Simulation summary

ordered PtNiGe₀.₅Si₁.₅ [#6] (biaxially strained by +1% in the (010) plane) was studied in PBE, where its a-axis length equals 5.471 angstrom, its b equals 3.488 angstrom, its c equals 6.000 angstrom, its ρ_calc equals 9.636 g/cm3, its average nearest-neighbour interatomic distance equals 2.359 angstrom and its minimum first-shell distance around Si equals 2.285 angstrom.
As measured, SbNbO4 (stibiocolumbite, Pna21) has a density of 5.68 g/cm³ (calculated from unit cell, X-ray). SbNbO4 [Cmmm] was studied in PBEsol, where its a-axis length equals 7.026 angstrom, its b equals 7.143 angstrom, its c equals 3.182 angstrom, its ρ_calc equals 5.795 g/cm3 and its average nearest-neighbour interatomic distance equals 2.027 angstrom.
In the lab, unstrained B2LuRu3 (hexagonal CeCo3B2 type, P6/mmm) shows a = 5.454 Å. Within r2SCAN, B₂LuRu₃ [#191] (biaxially strained by -3% in the (0001) plane) is found to have an a-axis length of 5.282 angstrom, a c of 3.075 angstrom, a ρ_calc of 11.17 g/cm3, an average nearest-neighbour interatomic distance of 2.313 angstrom, a minimum first-shell distance around Lu of 3.049 angstrom and a longest Lu–neighbour distance in the first coordination sphere of 3.075 angstrom.
Within PBE, Co₆Ga₆Mg [#191] is found to have an a-axis length of 4.989 angstrom and a c of 8.096 angstrom.
Experiment gives unstrained AgNbO3 (phase not stated) a density of 6.8 g/cm³ (theoretical (X-ray) density). Experiment gives unstrained AgNbO3 (tetragonal P4/mbm) a = 5.582, c = 3.959 Å (733 K). Within PBEsol, AgNbO₃ (silver metaniobate) [#127] (biaxially strained by -1% in the (001) plane) is found to have an a-axis length of 5.440 angstrom, a c of 3.968 angstrom, a ρ_calc of 7.036 g/cm3, an average nearest-neighbour interatomic distance of 2.077 angstrom, a minimum first-shell distance around O of 1.979 angstrom and a longest O–neighbour distance in the first coordination sphere of 1.984 angstrom.
Within PBE, FeMn₂Te₃ [#155] (biaxially strained by -2.25% in the (0001) plane) is found to have an a-axis length of 7.097 angstrom, a c of 17.11 angstrom, a ρ_calc of 7.324 g/cm3, an average nearest-neighbour interatomic distance of 2.697 angstrom, a minimum first-shell distance around Fe of 2.643 angstrom and a longest Fe–neighbour distance in the first coordination sphere of 3.261 angstrom.
MoReS3Se [P3m1] was studied in PBE+D3(BJ), where its a-axis length equals 3.211 angstrom, its c equals 12.01 angstrom, its ρ_calc equals 7.080 g/cm3 and its average nearest-neighbour interatomic distance equals 2.417 angstrom.
Co₄Hf₅Ni [#123] (biaxially strained by +1% in the (001) plane) was studied in PBEsol, where its a-axis length equals 3.145 angstrom, its c equals 15.35 angstrom, its ρ_calc equals 12.98 g/cm3, its average nearest-neighbour interatomic distance equals 2.695 angstrom, its minimum first-shell distance around Co equals 2.681 angstrom and its longest Co–neighbour distance in the first coordination sphere equals 2.717 angstrom.
Within PBE+U, Eu₂In₂O₅ [#55] is found to have an a-axis length of 5.855 angstrom, a b of 11.84 angstrom and a c of 4.134 angstrom.
GdGe₄Ni₉ [#140] was studied in PBE+U, where its a-axis length equals 7.931 angstrom and its c equals 11.74 angstrom.
Within PBE, ordered W₀.₅Mo₀.₅N [#156] is found to have an a-axis length of 2.938 angstrom, a c of 6.359 angstrom, a ρ_calc of 10.75 g/cm3, an average nearest-neighbour interatomic distance of 1.995 angstrom, a minimum first-shell distance around Mo of 2.004 angstrom and a longest Mo–neighbour distance in the first coordination sphere of 2.059 angstrom.
ordered W₀.₅Mo₀.₅GeSi [#8] (biaxially strained by -1% in the (010) plane) was studied in PBE, where its a-axis length equals 8.628 angstrom, its b equals 3.301 angstrom, its c equals 12.62 angstrom, its ρ_calc equals 9.309 g/cm3, its average nearest-neighbour interatomic distance equals 2.619 angstrom and its minimum first-shell distance around Mo equals 2.590 angstrom.
Within PBE, Ba2HgZnO4 [P4/mmm] (+1% biaxial strain in the (001) plane) is found to have an a-axis length of 4.089 angstrom, a c of 9.377 angstrom, a ρ_calc of 6.403 g/cm3, an average nearest-neighbour interatomic distance of 2.204 angstrom, a minimum first-shell distance around Hg of 2.012 angstrom and a longest Hg–neighbour distance in the first coordination sphere of 2.012 angstrom.
Within PBEsol, ordered Ge₁.₅Si₁.₅N₄ [#174] (biaxially strained by -1.2% in the (0001) plane) is found to have an a-axis length of 7.741 angstrom, a c of 3.011 angstrom, a ρ_calc of 4.401 g/cm3, an average nearest-neighbour interatomic distance of 1.756 angstrom, a minimum first-shell distance around Si of 1.722 angstrom and a longest Si–neighbour distance in the first coordination sphere of 1.751 angstrom.
When HfS3Sn (Pnma) is measured, a = 9.139, b = 3.694, c = 13.875 Å (diffraction, on the paper's own axes) and the density is 5.578 g/cm³ (orthorhombic, calculated from X-ray cell). HfS₃Sn [#62] was studied in PBEsol, where its a-axis length equals 9.120 angstrom, its b equals 3.667 angstrom, its c equals 13.69 angstrom, its ρ_calc equals 5.707 g/cm3, its average nearest-neighbour interatomic distance equals 2.537 angstrom and its minimum first-shell distance around Hf equals 2.504 angstrom.
FeNi₆Pt [#123] was studied in PBEsol, where its a-axis length equals 3.552 angstrom, its c equals 7.063 angstrom, its ρ_calc equals 11.24 g/cm3 and its average nearest-neighbour interatomic distance equals 2.466 angstrom.